First-principles data

PZr4 in Pm-3m, #221 was studied in PET-OMat-S (machine-learned potential), where its E_form equals -0.32 eV/atom.
Rb2TeCl4Br2 in I4/mmm (on the lattice of Cs2TeCl4Br2) was studied in optB88-vdW, where its directional harmonic mean hole mass ⟨1/mh*⟩⁻¹ equals 1.426 m₀.
Co2Fe3Ni5 in P3m1, #156 was studied in EAM (force field), where its isotropic shear modulus μ (Hill approximation) equals 55.07 GPa, its Hill-averaged Young's modulus equals 147.3 GPa, its C11 equals 246.5 GPa, its C12 equals 149.9 GPa, its C13 equals 75.17 GPa and its C33 equals 267.2 GPa.
RuCu3Al in I4mm was studied in SCAN+rVV10, where its mean density of states in a window of roughly ±0.2 eV centred on EF equals 0.684 states/eV per atom.
Experimentally, unstrained Mn3Pt (cubic L1_2, Pm-3m) has a band gap of 0 eV (metallic, no gap). Mn3Pt in P-4m2, #115 ((100) biaxial strain, ε = +3%) was studied in PBEsol+DMFT, where its theoretical bandgap equals 0.00 eV.
PbTi2SnO6 in Fm-3m (at 8 GPa) was studied in GGA-PBEsol, where its theoretical bandgap equals 1.13 eV.
HfMoSi4Zr4 in P4/m, #83 was studied in MACE-MPA-0 (machine-learned potential) (remark: without LO-TO splitting), where its top zone-centre optical mode equals 364 cm⁻¹.
AlNi4Ti2Zn in P-3m1, #164 (-2.4% [1-100] uniaxial strain) was studied in BEEF-vdW, where its mean density of states in a window of roughly ±0.2 eV centred on EF equals 0.822 states/eV per atom, its energy difference ΔE with respect to the unstrained lattice equals 4.055 meV/atom and its applied uniaxial stress (σ > 0 for tension) equals -3.893 GPa.
Within r2SCAN+SOC, S2SeZn3 in R3m, #160 is found to have a directional harmonic mean hole mass ⟨1/mh*⟩⁻¹ of 0.392 m₀.
Within LDA, lanthanum antimonide in P6_3/mmc, #194 is found to have a mean density of states in a window of roughly ±0.2 eV centred on EF of 0.248 states/eV per atom, an average electron speed at the Fermi level of 4.149 10⁵ m/s and an energy relative to the P4/mmm phase of -96.72 meV/atom.
Within MACE-MPA-0 (machine-learned potential), FLaNb2NiO7 in P4/mmm, #123 (remark: without LO-TO splitting) is found to have a top zone-centre optical mode of 969 cm⁻¹.
Within rev-vdW-DF2, HgBr2 in Cmc21 (at 4.5 GPa) (remark: without LO-TO splitting) is found to have a top zone-centre optical mode of 167 cm⁻¹.
Within GGA-PBEsol, PbPd6Sb in P4/mmm, #123 is found to have an average volume per atom of 16.1 Å³/atom.
Br2Cl4HOs in C2/m, #12 ((100) biaxial strain, ε = -2%) was studied in CHGNet 0.3.0+D3(BJ) (machine-learned potential), where its average volume per atom equals 23.7 Å³/atom.
Within HSE, Cu2InNi2Sb in P-6m2, #187 is found to have a mean density of states in a window of roughly ±0.2 eV centred on EF of 0.167 states/eV per atom.
When unstrained CuH (wurtzite, P63mc) is measured, a = 2.893, c = 4.614 Å and the density is 6.39 g/cm³. wurtzite copper(I) hydride ((0001) biaxial strain, ε = +1.2%) was studied in GGA-PBEsol, where its lattice constant a equals 2.863 Å, its length of lattice vector c equals 4.431 Å, its D_calc equals 6.814 g/cm3, its nearest-neighbor distance averaged over all atoms equals 1.719 Å, its d_min(Cu–first shell) equals 1.719 Å and its distance from copper to the furthest atom in its first coordination sphere equals 1.726 Å.